Task: estimate the GGA-PBEsol result for ScGaAl2N4 in P-42m (at 15 GPa).
Answer: cell volume per atom 11 Å³ per atom

Task: estimate the GGA-PBEsol result for orthorhombic Hg$_{2}$ZnSeTe$_{2}$ in Imm2, #44.
Answer: unit cell dimension a 4.385 Å, unit-cell parameter b 4.419 Å, unit cell dimension c 18.71 Å, calculated density 7.334 g/cc and average nearest-neighbor distance 2.655 Å

Q: What does DFT-LDA give for monoclinic CrTi$_{2}$HfN$_{4}$ in P2/m, #10 (under biaxial strain of +1.6% in the (001) plane)?
A: The magnetic moment is 0.1 Bohr magnetons per atom.

Q: What does PET-OMAD-S (machine-learned potential) give for orthorhombic ordered Hf$_{0.5}$Ti$_{0.5}$O$_{2}$ in Pmc2$_{1}$, #26?
A: The cell volume per atom is 18 Å³ per atom.

Q: What does RPBE give for cubic ordered Cd$_{0.5}$Zn$_{0.5}$Sc$_{2}$O$_{4}$ in F-43m, #216?
A: The average electron effective mass is 0.38 m0.

Q: What does optB88-vdW give for sapphire (Al$_{2}$O$_{3}$) (under biaxial strain of -2.4% in the (0001) plane)?
A: The cell volume per atom is 9 Å³ per atom.
Experiment gives unstrained Al2O3 (R-3c) a volume of 8.49 Å³/atom (298 K, diffraction).

Q: What does PET-OMAD-S (machine-learned potential) give for ScAl2 in Fd-3m (on the lattice of YAl2)?
A: The polycrystalline P-wave velocity is 6.435 km s⁻¹, the transverse acoustic velocity v$_{T}$ in polycrystalline form is 3.981 km s⁻¹ and the Debye temperature (elastic) is 483.4 K.

Task: estimate the PBE+D3(BJ) result for monoclinic CuAsBr$_{4}$ in C2/m, #12 (pressure: 1.5 GPa).
Answer: cell volume per atom 24 Å³ per atom

Q: What does MACE-MPA-0 (machine-learned potential) give for rhombohedral InB$_{4}$AsSb$_{4}$ in R3m, #160?
A: The G$_{Hill}$ is 14.55 GPa, the isotropic Young's modulus in the Voigt–Reuss–Hill (VRH) scheme is 40.06 GPa, the elastic constant C$_{11}$ is 121.8 GPa, the elastic constant C$_{12}$ is 52.14 GPa, the elastic constant C$_{13}$ is 33.01 GPa and the elastic constant C$_{33}$ is 55.19 GPa.

Task: estimate the DFT-LDA result for monoclinic HfZr$_{6}$CN$_{6}$ in Cm, #8 (under biaxial strain of -1.5% in the (100) plane).
Answer: first-shell Hf bond distance (max.) 2.248 Å and strain along the (100) plane normal 0.870 %

Task: estimate the r²SCAN result for Ge3Si3N8 in Pm.
Answer: average electron effective mass 0.36 m0

Task: estimate the DFT-LDA result for ZrSi2GeO8 in P-1.
Answer: computed band gap E$_{g}$ 2.5 eV

Task: estimate the SevenNet-0 (machine-learned potential) result for Sr2ZrSnO6 in P4/mmm.
Answer: cell volume per atom 14 Å³ per atom

Q: What does CHGNet 0.3.0 (machine-learned potential) give for tetragonal Bi$_{2}$RuAlO$_{6}$ in P4/mmm, #123?
A: The softest optical mode frequency at q = 0 (negative if unstable) is -287.2 cm⁻¹.

Task: estimate the PBE+SOC result for tetragonal ZnSiP$_{2}$ in P4/mmm, #123 (remark: doubtful).
Answer: average electron speed at the Fermi level 9.941 10⁵ m/s

Q: What does BLYP give for tetragonal La$_{2}$RuAlO$_{6}$ in I4/m, #87?
A: The magnetic moment is 0.1 Bohr magnetons per atom.

Q: What does GGA-PBE give for trigonal Zr$_{4}$Al$_{2}$CO in P-3m1, #164 (in the Ti$_{4}$Al$_{2}$CO lattice)?
A: The computed band gap E$_{g}$ is 0.0 eV.

Q: What does rigid-ion Morse (force field) give for tetragonal ordered Sn$_{0.5}$Ge$_{0.5}$O$_{2}$ in I4$_{1}$md, #109 ((001) plane strained biaxially by +3%, remaining dimensions unchanged)?
A: The total energy per atom referenced to zero strain is 28.09 meV/atom and the mean in-plane normal stress in the tension-positive convention is 12.72 GPa.

Task: estimate the PET-OMAD-S (machine-learned potential) result for Cu2SbBr in P3m1 (remark: doubtful: it includes the strain energy of another functional's geometry).
Answer: formation energy from the elements 0.0 eV/atom

Q: What does GGA-PBE give for HfSc3N4 in Pm-3m?
A: The cell volume per atom is 11 Å³ per atom.

Q: What does DFT-LDA give for L12 Ag$_{3}$Au?
A: The calculated density is 13.37 g/cc, the average nearest-neighbor distance is 2.838 Å, the unit cell dimension a is 4.013 Å and the mean Au-site bond distance (CN = 12) is 2.838 Å.

Q: What does GGA-PBEsol give for orthorhombic ordered Ge$_{0.5}$Sn$_{0.5}$Se$_{2}$ in Imma, #74?
A: The softest optical mode frequency at q = 0 (negative if unstable) is 36.80 cm⁻¹.

Q: What does HSE06@PBE give for a freestanding sheet of MoS$_{2}$ (in the MoSe$_{2}$ lattice)?
A: The computed minimum direct energy gap is 1.821 eV.

Task: estimate the GGA-PBEsol result for Ti$_{2}$InN MAX phase (+3% strain applied along the [0001] axis).
Answer: computed band gap E$_{g}$ 0.0 eV
As measured, unstrained Ti2InN (Cr2AlC type, P63/mmc) has a band gap of 0 eV (a metal, no gap).